At the r2SCAN level, PtTa4 in I4/m, #87 shows a lattice constant a of 7.135 angstrom, a lattice constant c of 3.412 angstrom, a D_calc of 17.57 g/cc, an average distance from each atom to its closest neighbor of 2.823 angstrom and an average distance d_avg from Ta to the 14 nearest atoms of 3.015 angstrom.
At the HSE06 level, BiFe2SbO8 in Immm, #71 (uniaxial [100] strain of +1.6%) shows a lattice constant a of 6.395 angstrom, a b of 6.476 angstrom, a lattice constant c of 6.673 angstrom, a D_calc of 6.855 g/cc, an average distance from each atom to its closest neighbor of 2.004 angstrom and a distance from iron to the furthest atom in its first coordination sphere of 2.032 angstrom.
According to r2SCAN, AlV2 in Cmcm, #63 (biaxially strained by +3% in the (010) plane) has a lattice constant a of 4.378 angstrom, a b of 9.034 angstrom, a lattice constant c of 4.286 angstrom, a D_calc of 5.049 g/cc, an average distance from each atom to its closest neighbor of 2.574 angstrom and a shortest bond length from V to its first coordination sphere of 2.555 angstrom.
At the HSE06 level, InY5N6 in P2/m, #10 (biaxially strained by +1.6% in the (010) plane) shows a lattice constant a of 6.035 angstrom, a b of 3.403 angstrom, a lattice constant c of 8.498 angstrom, a D_calc of 6.121 g/cc, an average distance from each atom to its closest neighbor of 2.416 angstrom and a shortest bond length from Y to its first coordination sphere of 2.413 angstrom.
When CoAs2 (P21/c) is measured, a = 5.911, b = 5.868, c = 5.959 Å (powder, on the paper's own axes). When unstrained CoAs2 (Co-safflorite, monoclinic, P21/c) is measured, the density is 7.477 g/cm³ (299 K, X-ray cell volume). At the r2SCAN level, CoAs2 in P21/c (-0.5% uniaxial strain along [010]) shows a lattice constant a of 5.891 angstrom, a b of 5.817 angstrom, a lattice constant c of 5.943 angstrom, a D_calc of 7.563 g/cc, an average distance from each atom to its closest neighbor of 2.323 angstrom and a shortest bond length from Co to its first coordination sphere of 2.299 angstrom.
At the r2SCAN level, Al3CuCoIr in P4mm, #99 shows a lattice constant a of 2.923 angstrom, a lattice constant c of 8.853 angstrom, a D_calc of 8.686 g/cc, an average distance from each atom to its closest neighbor of 2.518 angstrom and an average distance d_avg from Co to the 8 nearest atoms of 2.475 angstrom.
At the r2SCAN level, AlBP2 in R3m, #160 (pressurized to 3 GPa) shows a lattice constant a of 3.491 angstrom, a lattice constant c of 17.72 angstrom, a D_calc of 2.657 g/cc, an average distance from each atom to its closest neighbor of 2.068 angstrom, a shortest bond length from B to its first coordination sphere of 1.960 angstrom and a distance from boron to the furthest atom in its first coordination sphere of 2.105 angstrom.
At the r2SCAN level, In5N2P2As in R3m, #160 shows a lattice constant a of 3.933 angstrom, a lattice constant c of 49.07 angstrom, a D_calc of 5.600 g/cc, an average distance from each atom to its closest neighbor of 2.340 angstrom, a shortest bond length from P to its first coordination sphere of 2.481 angstrom and a distance from phosphorus to the furthest atom in its first coordination sphere of 2.547 angstrom.
According to r2SCAN, In3NP2 in P3m1, #156 has a lattice constant a of 3.964 angstrom, a lattice constant c of 19.52 angstrom, a D_calc of 5.255 g/cc and an average distance from each atom to its closest neighbor of 2.371 angstrom.
Measurements on CuSr2O3 (orthorhombic chain cuprate, Immm) find a = 12.72, b = 3.904, c = 3.496 Å (powder X-ray diffraction, on the paper's own axes). At the r2SCAN level, CuSr2O3 in Immm, #71 (uniaxial [001] strain of +1%) shows a lattice constant a of 3.503 angstrom, a b of 3.915 angstrom, a lattice constant c of 12.71 angstrom, a D_calc of 5.463 g/cc, an average distance from each atom to its closest neighbor of 2.149 angstrom and a shortest bond length from Cu to its first coordination sphere of 1.953 angstrom.
According to r2SCAN, SnInSb in P3m1, #156 (uniaxial [0001] strain of +1.5%) has a lattice constant a of 4.315 angstrom, a lattice constant c of 5.525 angstrom, a D_calc of 6.621 g/cc, an average distance from each atom to its closest neighbor of 3.023 angstrom, a shortest bond length from Sn to its first coordination sphere of 2.976 angstrom and a distance from tin to the furthest atom in its first coordination sphere of 3.208 angstrom.
At the r2SCAN level, Pb5SnS2Te4 in Pm (-1.2% biaxial strain in the (100) plane) shows a lattice constant a of 7.828 angstrom, a b of 4.424 angstrom, a lattice constant c of 11.00 angstrom, a D_calc of 7.537 g/cc, an average distance from each atom to its closest neighbor of 2.991 angstrom and a shortest bond length from Pb to its first coordination sphere of 2.877 angstrom.
According to r2SCAN, InGa5N6 in P31m has a lattice constant a of 5.619 angstrom, a lattice constant c of 5.264 angstrom, a D_calc of 6.316 g/cc, an average distance from each atom to its closest neighbor of 1.959 angstrom and an average distance d_avg from Ga to the 4 nearest atoms of 1.954 angstrom.
At the HSE06 level, SnRhZrNa in F-43m, #216 shows a lattice constant a of 6.588 angstrom, a D_calc of 7.802 g/cc, an average distance from each atom to its closest neighbor of 2.853 angstrom and an average distance d_avg from Na to the 8 nearest atoms of 2.853 angstrom.
According to r2SCAN, AlBAs2 in R3m, #160 (pressurized to 15 GPa) has a lattice constant a of 3.524 angstrom, a lattice constant c of 35.83 angstrom, a D_calc of 4.851 g/cc, an average distance from each atom to its closest neighbor of 2.124 angstrom, a shortest bond length from Al to its first coordination sphere of 2.272 angstrom and a distance from aluminum to the furthest atom in its first coordination sphere of 2.359 angstrom.
In experiments on unstrained FeLaO3 (perovskite, Pnma), the density is 6.631 g/cm³ (from unit-cell volume). At the r2SCAN level, rhombohedral FeLaO3 (uniaxial [0001] strain of -3%) shows a lattice constant a of 5.647 angstrom, a lattice constant c of 13.04 angstrom, a D_calc of 6.716 g/cc, an average distance from each atom to its closest neighbor of 2.084 angstrom, a shortest bond length from Fe to its first coordination sphere of 2.003 angstrom and a distance from iron to the furthest atom in its first coordination sphere of 2.003 angstrom.
At the PBEsol level, NbZrCN in P4/mmm, #123 shows a lattice constant a of 3.176 angstrom, a lattice constant c of 4.533 angstrom, a D_calc of 7.634 g/cc and an average distance from each atom to its closest neighbor of 2.245 angstrom.
At the r2SCAN level, RuWNbTi in Pmmm, #47 shows a lattice constant a of 3.144 angstrom, a b of 4.433 angstrom, a lattice constant c of 4.508 angstrom, a D_calc of 11.25 g/cc and an average distance from each atom to its closest neighbor of 2.718 angstrom.
At the r2SCAN level, ordered Ta0.25Nb0.75Mo in Pmmm, #47 shows a lattice constant a of 3.218 angstrom, a b of 4.551 angstrom, a lattice constant c of 9.101 angstrom, a D_calc of 10.51 g/cc and an average distance from each atom to its closest neighbor of 2.783 angstrom.
In experiments on TiSi (Pnma), a = 6.55, b = 3.64, c = 4.99 Å (published cell of synthetic TiSi, on the paper's own axes). In experiments on unstrained TiSi (Pnma), the density is 4.21 g/cm³ (X-ray). At the r2SCAN level, FeB-type TiSi in Pnma, #62 (biaxially strained by +1.6% in the (100) plane) shows a lattice constant a of 6.421 angstrom, a b of 3.693 angstrom, a lattice constant c of 5.067 angstrom, a D_calc of 4.199 g/cc, an average distance from each atom to its closest neighbor of 2.501 angstrom and a shortest bond length from Si to its first coordination sphere of 2.416 angstrom.
At the HSE06 level, ordered Ge0.375Si0.625 in R3m, #160 (uniaxial [0001] strain of -0.8%) shows a lattice constant a of 3.912 angstrom, a lattice constant c of 37.98 angstrom, a D_calc of 3.547 g/cc, an average distance from each atom to its closest neighbor of 2.374 angstrom, a shortest bond length from Si to its first coordination sphere of 2.343 angstrom and a distance from silicon to the furthest atom in its first coordination sphere of 2.398 angstrom.
According to r2SCAN, RhTa in P2_1/m, #11 has a lattice constant a of 2.833 angstrom, a b of 4.584 angstrom, a lattice constant c of 4.905 angstrom, a D_calc of 14.91 g/cc, an average distance from each atom to its closest neighbor of 2.605 angstrom and a β angle of the conventional unit cell of 96.89 °.
At the r2SCAN level, Pt2ZrGe3 in Pm, #6 (remark: doubtful: two programs disagree under PBEsol) shows a lattice constant a of 4.609 angstrom, a lattice constant c of 6.105 angstrom and a β angle of the conventional unit cell of 91.79 °.
At the r2SCAN level, Ga3AlP2Sb2 in R3m (-2.4% uniaxial strain along [11-20]) shows a lattice constant a of 4.111 angstrom, a lattice constant c of 40.44 angstrom, a D_calc of 4.634 g/cc, an average distance from each atom to its closest neighbor of 2.451 angstrom, a shortest bond length from Ga to its first coordination sphere of 2.368 angstrom and a distance from gallium to the furthest atom in its first coordination sphere of 2.654 angstrom.